DFT results

1. PtCaP in P-3m1: DFT-PBEsol (remark: doubtful) D(E) averaged from about 0.4 eV below to about 0.4 eV above EF 0.510 states/eV per atom
2. Mg5Sb in Cmmm, Sn substituting for Mg (site 2 of 3), 1 in 30: HSE12s D(E) averaged from about 0.4 eV below to about 0.4 eV above EF 0.366 states/eV per atom
3. SrZn2 in P6/mmm: DFT-r2SCAN cell volume per atom 25.0 Å³/atom; vs measured: SrZn2 (Imma): volume 24.28 Å³/atom (diffraction)
4. Co3PdNi4 in R3m, Au substituting for Ni (site 3 of 4), 6.25% Au: DFT-PBEsol D(E) averaged from about 0.4 eV below to about 0.4 eV above EF 1.238 states/eV per atom, spin polarisation in the vicinity of the Fermi level -63.30 %, total spin magnetic moment of the cell 30.64 Bohr magnetons, maximum site-projected spin moment 1.825 Bohr magnetons
5. V6IrGa in Pm-3, neutral V vacancy, 32-atom cell: DFT-PBEsol D(E) averaged from about 0.4 eV below to about 0.4 eV above EF 0.982 states/eV per atom
6. wolframite-type gallium niobate: HISS calculated largest eigenvalue gap in the neighborhood of the Fermi level 5.654 eV, calculated energy separation between the highest filled and lowest empty states 5.654 eV
7. Sn₃Pd₂RuMg₃ in P-62m, (10-10) surface plane, film 19.7 angstroms in thickness: DFT-r2SCAN work function Φ 4.35 eV
8. Zn₂Hg₂CdSe₅ in Imm2, (100) surface plane, film 6.2 angstroms in thickness: r2SCAN+rVV10 EA 4.26 eV
9. Ag3PS4 in Pmn21, Zr substituting for Ag (site 1 of 2), 1 in 12: SCAN+rVV10 (remark: doubtful: it includes the strain energy of another functional's geometry) energy of substitution -1.06 eV
10. Ba2GaSe in Cmcm, (001) surface, 9.0 Å film: DFT-r2SCAN D(E) averaged from about 0.2 eV below to about 0.2 eV above EF 0.344 states/eV per atom
11. CrCuSr₂O₃S in P4/nmm, (100) surface plane, film 5.8 angstroms in thickness: DFT-PBEsol EA 2.61 eV
12. ScLu₃O₆ in R-3, Cd replacing Sc (CdSc) (site 1 of 2), 1 out of 4: DFT-r2SCAN total spin magnetic moment of the cell 1 Bohr magnetons, maximum site-projected spin moment 0.099 Bohr magnetons
13. SnSi₆C in Cm: PET-OMat-S (machine-learned potential) Hill-averaged shear modulus GH 52.72 GPa, isotropic Young's modulus in the Voigt–Reuss–Hill (VRH) scheme 132.4 GPa, Poisson's ratio νH in the Hill approximation 0.256, isotropic aggregate VP 6.970 km s⁻¹, S-wave velocity of the polycrystalline material 3.991 km s⁻¹, Debye temperature from elastic constants 496.8 K
14. WNb in Amm2, (110) surface plane, film 8.3 angstroms in thickness: DFT-HSE06 (remark: doubtful: it includes the strain energy of another functional's geometry) surface energy per unit area 3.32 J m⁻²
15. TcSr₂O₄, thin film exposing the (001) face, t ≈ 13 Å, outermost Sr atoms replaced with Pb: DFT-PBEsol mean nearest-neighbor separation 2.147 Å, thickness between the outermost atoms 10.54 Å, separation between a replacement atom and the closest atom in the rest of the thin film 2.711 Å
16. Rb2KAt3 in P-3m1, (11-20) surface, 5.2 Å film: DFT-HSE06 calculated band-gap energy 3.98 eV
17. Ag₂Y₃Si₄ in C2/m, (010) surface plane, film 8.4 angstroms in thickness: DFT-r2SCAN D(E) averaged from about 0.2 eV below to about 0.2 eV above EF 0.307 states/eV per atom
18. PdBaO₃ in P6₃mc: BLYP incompressibility 64 GPa
19. In₂ZnSeS₃ in Cm: B1WC (remark: doubtful: it includes the strain energy of another functional's geometry) enthalpy of mixing ΔH_mix from the P-42m end members ZnIn₂Se₄ and ZnIn₂S₄ 2.239 meV atom⁻¹
20. NbRu3Al2 in P4/mmm: vdW-DF2 D(E) averaged from about 0.4 eV below to about 0.4 eV above EF 0.470 states/eV per atom
21. Ta2Nb3CN4 in P-6m2, Se substituting for N (next to 3 Nb and 3 Ta), 1 in 16: DFT-r2SCAN D(E) averaged from about 0.4 eV below to about 0.4 eV above EF 0.270 states/eV per atom
22. Pt₂MgSrSi₂ in P-3m1, neutral missing Si atom (VSi), supercell size: 54 atoms, reference: pure elements: DFT-r2SCAN (remark: doubtful) defect formation enthalpy ΔHf 1.41 eV
23. La2Pd2Sn in P4/mbm, (100) surface, 11.7 Å film: MS0 (remark: doubtful: it includes the strain energy of another functional's geometry) surface energy per unit area 1.14 J m⁻²
24. Ni₃Fe₃Mn in R3m, Pt replacing Ni (PtNi) (site 1 of 3), 16.7% Pt-doped: DFT-r2SCAN unit-cell edge length a 2.598 Å, c lattice constant 43.80 Å, average bond length at the dopant site (12 nearest neighbors) 2.635 Å, ΔV/V (per-atom volumes) 4.408 %
25. NpI3 in P63/m: PBEsol+SOC (remark: not the ground state) net magnetic moment μ 0.93 μB per atom
26. Mo₃TiTe₈ in Pmm2: DFT-r2SCAN D(E) averaged from about 0.4 eV below to about 0.4 eV above EF 0.428 states/eV per atom
27. V₂AlC (vanadium aluminum carbide) in R3m, (11-20) surface plane, film 4.3 angstroms in thickness: DFT-r2SCAN surface energy per unit area 2.77 J m⁻²
28. Sm3YRh4 in Im-3m: DFT-PBEsol calculated density 9.949 g/cm3, mean nearest-neighbor separation 2.955 Å, unit-cell edge length a 6.823 Å, avg. distance from Sm to its 8 NNs 2.955 Å, avg. distance from Y to its 8 NNs 2.955 Å
29. Al₈Cu₃Co₃Ni₂ in Amm2: BEEF-vdW (remark: doubtful: it includes the strain energy of another functional's geometry) enthalpy of mixing ΔH_mix from the Cmmm end members NiCu₃Al₄ and NiCo₃Al₄ -1.882 meV atom⁻¹
30. CsSbF₄ (cesium tetrafluoroantimonate(III)) in C2, (100) surface plane, film 11.3 angstroms in thickness: DFT-HSE06 EA 1.86 eV
31. MnFe2Ni5 in C2/m, Re substituting for Mn, 1 in 4: r2SCAN+rVV10 D(E) averaged from about 0.4 eV below to about 0.4 eV above EF 0.668 states/eV per atom, spin polarisation in the vicinity of the Fermi level -40.59 %, total spin magnetic moment of the cell 48.26 Bohr magnetons, maximum site-projected spin moment 3.763 Bohr magnetons
32. NiRh₂Ge in Fm-3m: DFT-HSE06 (remark: doubtful: it includes the strain energy of another functional's geometry) formation enthalpy -0.51 eV/atom